Within vdW-DF-C09, Ba4Pt2ZnCuSb4 (Imm2) (remark: doubtful: it includes the strain energy of another functional's geometry) is found to have a ΔE_f of -0.83 eV atom⁻¹.
Au3BiSe4 (C2/m) was studied in DFT (r2SCAN) (remark: without LO-TO splitting), where its maximum zone-center phonon frequency (no LO-TO splitting) equals 210 cm-1.
orthorhombic AgAu₃La₂ (Pmm2, No. 25) was studied in MACE-MPA-0 (machine-learned potential), where its Hill shear modulus equals 11.11 GPa, its Hill Young's modulus E_H equals 31.53 GPa, its VRH Poisson's ratio equals 0.419, its longitudinal sound velocity v_l (polycrystalline) equals 2.703 km/s, its v_t (polycrystal) equals 1.008 km/s and its elastic Debye temperature θ_D equals 116.9 K.
trigonal CdS₃SeZn₃ (P3m1, No. 156) was studied in DFT (LDA), where its harmonic average of the effective mass of holes over crystal directions equals 0.311 mₑ.
monoclinic AsNb₃P₅Ta₂V (Cm, No. 8) was studied in DFT (r2SCAN), where its volumetric mass density equals 8.100 g cm⁻³, its mean nearest-neighbour (NN) spacing equals 2.501 Å, its unit-cell parameter a equals 11.86 Å, its cell length b equals 3.326 Å, its lattice constant c equals 9.972 Å and its cell angle beta (conventional cell) equals 106.2 deg.
Within PET-MAD-S 1.6 (machine-learned potential), SrMgIn3 (I-4m2) is found to have a mean atomic volume of 27.8 Å^3/atom.
Within HSE12s, hexagonal Si₂Zr (P6/mmm, No. 191) is found to have an electronic density of states near the Fermi level (within about 0.2 eV) of 0.437 states/eV per atom and a Fermi velocity averaged over the Fermi surface of 8.685 10⁵ m/s.
Rh2Co4AlGa5 (I4/mmm) was studied in DFT (PBEsol), where its lowest q = 0 optical phonon frequency ν_opt (minus sign if imaginary) equals 109.1 cm-1.
Within DFT (LDA), D022-GaMn₃ is found to have an electronic density of states near the Fermi level (within about 0.2 eV) of 1.091 states/eV per atom, a Fermi velocity averaged over the Fermi surface of 2.484 10⁵ m/s, a spin polarization near E_F of -28.19 % and a maximum site-projected spin moment of 1.929 Bohr magnetons. When it is measured, the ordered moment is 3 μB (powder, for Mn, neutron diffraction).
trigonal O₆PbSrTe (P312, No. 149) was studied in SCAN0, where its theoretical E_g (direct) equals 4.377 eV.
Within PBEsol+DMFT, tetragonal RuSi₂Y₂ (P4/mbm, No. 127) is found to have a largest screened d-shell local moment in the paramagnetic phase of 0.101 Bohr magnetons, a largest instantaneous d-shell magnetic moment of 1.496 Bohr magnetons and a quasiparticle mass enhancement of 1.089.
rhombohedral LaGaO3 (R-3c) was studied in DFT (PBEsol), where its mean electronic dielectric constant ε_∞ equals 5.103, its orientationally averaged refractive index in the long-wavelength limit equals 2.259 and its n_e − n_o equals -0.061.
Within vdW-DF3-opt1, tetragonal HfO₄Pb (I4₁md, No. 109) (remark: doubtful: it includes the strain energy of another functional's geometry) is found to have an enthalpy of mixing ΔH_mix from the P42/mnm end members PbO₂ and HfO₂ of 37.85 meV per atom.
Within rev-vdW-DF2, monoclinic Mo₂NTa (C2/m, No. 12) is found to have a mean atomic volume of 13.6 Å^3/atom.
Within hybrid DFT (HSE06), hexagonal B₂BaRh₃ (P6/mmm, No. 191) (+2% biaxial strain in the (0001) plane, other dimensions held) is found to have a lowest q = 0 optical phonon frequency ν_opt (minus sign if imaginary) of 80.09 cm-1.
orthorhombic Ca₄F₄SeTe (Cmmm, No. 65) (+3% biaxial strain in the (001) plane) was studied in DFT (r2SCAN) (remark: without LO-TO splitting), where its maximum zone-center phonon frequency (no LO-TO splitting) equals 377 cm-1.